Computed values

LDA predicts that hcp Os has a density of states within about 0.2 eV of the Fermi level of 0.568 states/eV per atom and a mean Fermi velocity of 8.089 10⁵ m/s. GGA-PBEsol gives B11 TiAu a density of states within about 0.2 eV of the Fermi level of 0.523 states/eV per atom, a mean Fermi velocity of 4.244 10⁵ m/s, a Drude plasma energy (mean over directions) of 4.017 eV, a Drude plasma energy (in the basal plane) of 4.427 eV, a Drude plasma energy (along c) of 3.035 eV and a resistivity times mean free path, ρλ (mean over directions) of 13.80 10⁻¹⁶ Ω m². PET-OMat-S (machine-learned potential) gives MoSiC2 (P6_3mc) an elastic constant C44 of 58.24 GPa, a Poisson's ratio (Hill average) of 0.333, a longitudinal speed of sound in a polycrystal of 7.510 km/s, a transverse speed of sound in a polycrystal of 3.755 km/s and an elastic Debye temperature of 553.7 K. LDA predicts that Ir3Ni (P-6m2) has a theoretical band gap of 0.00 eV. GGA-PBEsol predicts that A15 V3Si (remark: without LO-TO splitting) has a highest zone-center phonon of 353 cm⁻¹. GGA-PBEsol gives cubic AlP a volume of 20.4 Å³ per atom. HSE06@PBE gives fluorite-type SrCl2 (Fm-3m) (at 3 GPa) a theoretical band gap of 6.79 eV. Experiment gives SrCl2 (Fm-3m) at ambient pressure a band gap of 7.5 eV (Cl K and L2). GGA-PBEsol gives alpha-Hf ([1-100], [11-20] shear strain component = +2.25%) a lowest optical phonon at the zone centre (negative if imaginary) of 76.99 cm⁻¹, an electron-phonon coupling constant λ of 0.435 and an electrons' mean free path at 300 K of 4.855 nm. Experiment gives unstrained Hf (P63/mmc) an electron–phonon coupling constant of 0.34 (by McMillan's formula). RPBE gives CuIr (P4/mmm) a density of states within about 0.4 eV of the Fermi level of 1.350 states/eV per atom. r²SCAN predicts that hcp La has a bulk modulus of 24 GPa. In experiments on La (4-layer polytype, P63/mmc), the bulk modulus is 27.9 GPa (CRC handbook value). GGA-PBE predicts that NaCl-type TlI (remark: without LO-TO splitting) has a highest zone-center phonon of 41 cm⁻¹. Experimentally, TlI (CsCl type, Pm-3m) has a zone-centre TO phonon of 52 cm⁻¹. r²SCAN gives Ca2N (R-3m) (external pressure of 3 GPa) a density of states within about 0.2 eV of the Fermi level of 0.281 states/eV per atom, a mean Fermi velocity of 4.832 10⁵ m/s, a Drude plasma energy (mean over directions) of 2.844 eV, a Drude plasma energy (in the basal plane) of 3.401 eV, a Drude plasma energy (along c) of 1.063 eV and a resistivity times mean free path, ρλ (mean over directions) of 29.64 10⁻¹⁶ Ω m². Experimentally, Ca2N (R-3m) at ambient pressure has a plasma energy of 2.78 eV (Drude-Lorentz fit to reflectivity). GGA-PBEsol predicts that Ca2MgC3N6 (C2/m) has a volume of 13.0 Å³ per atom. GGA-PBEsol gives B2NP (P-4m2) (-1% strain applied along the [001] axis) a bulk modulus of 237 GPa. GGA-PBEsol gives rhombohedral Al4C3 (R-3m) ((0001)-plane biaxial strain: -0.8%) a lattice constant a of 3.312 Å, a lattice constant c of 25.05 Å, a density of 3.014 g/cm³, a mean distance to the nearest neighbour of 1.960 Å, a shortest distance from Al to its first shell of neighbours of 1.920 Å and a longest distance from Al to its first shell of neighbours of 2.175 Å. As measured, unstrained Al4C3 (R-3m) has a = 3.33, c = 24.89 Å (X-ray diffraction). As measured, unstrained Al4C3 (hexagonal, R-3m) has a density of 2.99 g/cm³. vdW-DF2 predicts that K2NiF4-type Cs2CdCl4 (I4/mmm) has a formation energy of -2.03 eV per atom. Measurements on it find a formation enthalpy of -1326 kJ/mol (powder, 298.1 K, solution calorimetry). GGA-PBEsol gives MgCNi3 (Pm-3m) ((001)-plane biaxial strain: +2%) a resistivity times mean free path, ρλ (along c) of 11.75 10⁻¹⁶ Ω m², an energy relative to the unstrained cell of 9.825 meV/atom and a mean in-plane stress, positive in tension of 7.119 GPa. PET-OMAD-S (machine-learned potential) gives Sc3InC (Pm-3m) (at the lattice parameters of Ti3InC) a longitudinal speed of sound in a polycrystal of 8.058 km/s, a transverse speed of sound in a polycrystal of 4.649 km/s and an elastic Debye temperature of 625.7 K. GGA-PBEsol predicts that Ga3P2N (I-4m2) (remark: without LO-TO splitting) has a highest zone-center phonon of 475 cm⁻¹. GW (G0W0@PBEsol) gives cubic SrF2 (+1.5% biaxial strain in (110), no Poisson relaxation) a theoretical smallest direct gap of 10.20 eV. PET-OMat-S (machine-learned potential) predicts that cubic NbC ((001)-plane biaxial strain: +0.8%) has an energy relative to the unstrained cell of 2.862 meV/atom and a mean in-plane stress, positive in tension of 4.888 GPa. GFN1-xTB (tight binding) predicts that rock-salt TiN (Fm-3m) has a shear modulus (Hill average) of 102.7 GPa, a Young's modulus (Hill average) of 269.0 GPa, an elastic constant C11 of 372.9 GPa, an elastic constant C12 of 167.0 GPa, an elastic constant C44 of 102.5 GPa and a Poisson's ratio (Hill average) of 0.310. As measured, it has a shear modulus of 192 GPa (cubic), a Young's modulus of 350 GPa, a C11 of 631 GPa (cubic), a C12 of 165 GPa (cubic), a C44 of 163 GPa (cubic) and a Poisson's ratio of 0.22 (ceramic). PET-OMat-S (machine-learned potential) gives O3-NaScO2 (external pressure of 8 GPa) (remark: doubtful) a mean lattice thermal conductivity at 300 K of 16.68 W/(m K), a lattice thermal conductivity across the c axis at 300 K of 20.66 W/(m K), a lattice thermal conductivity along the c axis at 300 K of 8.714 W/(m K) and a mean lattice thermal conductivity at 300 K with a single isotope of each element of 16.68 W/(m K). GGA-PBEsol predicts that Ru3Ir (P-6m2) has a phonon-limited resistivity at 300 K of 7.4 μΩ cm. PBE+D3 predicts that B3 BeTe has a theoretical band gap of 3.01 eV. Experimentally, it has a band gap of 2.8 eV (indirect). PBE0 predicts that ordered InP0.75As0.25 (P-43m) (at the lattice parameters of In4P3Sb) has a theoretical band gap of 1.33 eV. LDA (VWN) gives body-centered cubic Na (external pressure of 8 GPa) a density of states within about 0.2 eV of the Fermi level of 0.356 states/eV per atom, a mean Fermi velocity of 11.80 10⁵ m/s, a Drude plasma energy (mean over directions) of 7.372 eV and a resistivity times mean free path, ρλ (mean over directions) of 10.38 10⁻¹⁶ Ω m². As measured, Na (Im-3m) at ambient pressure has a plasma energy of 5.7 eV (by fitting optical data). GGA-PBE gives C (Fd-3m) (at 8 GPa) a shear modulus (Hill average) of 537.1 GPa, a Young's modulus (Hill average) of 1162 GPa, an elastic constant C11 of 1093 GPa, an elastic constant C12 of 147.3 GPa and an elastic constant C44 of 584.8 GPa. Measurements on C (diamond, Fd-3m) at ambient pressure find a shear modulus of 533.4 GPa, a Young's modulus of 1000 GPa (298 K), a C11 of 1076 GPa (single crystal, 298 K, adiabatic), a C12 of 125 GPa (300 K) and a C44 of 576 GPa (single crystal, 298 K, adiabatic). GGA-PBEsol predicts that tetragonal PbTiO3 (P4mm) (-1% biaxial strain in the (001) plane) has a theoretical band gap of 1.72 eV. LDA predicts that Ag has a density of states within about 0.2 eV of the Fermi level of 0.263 states/eV per atom, a mean Fermi velocity of 14.19 10⁵ m/s, a Drude plasma energy (mean over directions) of 9.213 eV, a resistivity times mean free path, ρλ (mean over directions) of 8.325 10⁻¹⁶ Ω m², a shear modulus (Hill average) of 39.64 GPa and a Young's modulus (Hill average) of 108.5 GPa. Experiment gives Ag (Fm-3m) a plasma energy of 9.2 eV (optical constants), a shear modulus of 30 GPa (fcc) and a Young's modulus of 82.7 GPa (fcc). GGA-PBEsol gives Pt a bulk modulus of 290 GPa. Experimentally, Pt (Fm-3m) has a bulk modulus of 278 GPa. GGA-PBEsol gives HfWC (P3m1) an elastic Debye temperature of 383.5 K.